Computed values

## palladium platinum germanide (PdPtGe) in #156, (11-20) facet, 4.1 Å film
r2SCAN results
work function: 4.88 eV

## zirconium germanide (Zr5Ge3) in #69, neutral H_i, 32-atom cell, Ge-rich
PBEsol results
defect formation energy: -1.24 eV

## hexagonal perovskite Ru2Ba3NaO9, Sb_Ru, 1 in 4
PBEsol results
remark: not the ground state
net spin moment of the cell: 7 μB
largest spin moment on one atom: 1.194 μB

## Y-Au-Bi compound YAuBi2 in #12
PBEsol results
lattice constant a: 6.533 Å
lattice constant b: 6.538 Å
lattice constant c: 10.05 Å

## cesium scandium sulfide (CsScS2) in #194, (11-20) facet, 7.7 Å film
SOGGA results
theoretical smallest direct gap: 2.131 eV

## Mg2Sr3BaSi4O14 in #8
PBEsol results
energy of mixing from Ba2MgSi2O7 and Sr2MgSi2O7 in the P-421m structure: 0.847 meV/atom

## potassium platinum iodide (K2PtI6) in #128, Se_I (5-fold site), 1 in 24
HSE06 results
remark: doubtful
theoretical widest gap near the Fermi level: 1.056 eV
theoretical gap between filled and empty levels: 1.056 eV
observed: undoped K2PtI6 (P4/mnc): band gap = 1.36 eV (powder)

## Pd9CuBi2 in P4/mmm, neutral Cu-on-Bi antisite, 24-atom cell
r2SCAN results
density of states within about 0.4 eV of the Fermi level: 0.794 states/eV per atom

## MgIn9Ga2 in P4/mmm, Zn substituting for Ga, 1 in 4
HSE06 results
remark: doubtful: it includes the strain energy of another functional's geometry
substitution energy: 0.17 eV

## Rh-Pd-Ni-Al compound RhPdNiAl in #216, (110) facet, 8.4 Å film
PBEsol results
mean distance to the nearest neighbour: 2.495 Å
distance between the film's outermost nuclei: 6.309 Å
shortest distance between two atoms: 2.456 Å

## MnCd7As16 in C2, far pair
HSE06 results
theoretical widest gap near the Fermi level: 0.930 eV
theoretical gap between filled and empty levels: 0.930 eV
net spin moment of the cell: 10 μB
largest spin moment on one atom: 4.617 μB
interaction energy of the pair (negative for attraction): 0.001 eV

## MnI2O6 in #4, N_O (site 6 of 6), 8.33% N
PBEsol+DMFT results
remark: not the ground state
largest lasting moment of a d shell in the paramagnet: 4.802 μB
largest instantaneous moment of a d shell: 4.823 μB

## Mg6NiO8 in Fm-3m, neutral Mg interstitial, 30-atom cell, from the pure elements
MS0 results
remark: doubtful: it includes the strain energy of another functional's geometry
defect formation energy: -4.13 eV

## ordered CdS0.75Te0.25 in #160, Cl_S (site 2 of 3), 1 in 12
r2SCAN results
substitution energy: 0.53 eV

## NiPSe3 in #12, Si_P, 1 in 6
vdW-DF-cx results
remark: not the ground state; doubtful: the moment doesn't fit the electron count, so bands are partly filled on this k-mesh
net spin moment of the cell: 8.204 μB
largest spin moment on one atom: 0.888 μB

## Ti6IrGe2 in P-62m, neutral O interstitial, 27-atom cell
HSE06 results
density of states within about 0.4 eV of the Fermi level: 0.620 states/eV per atom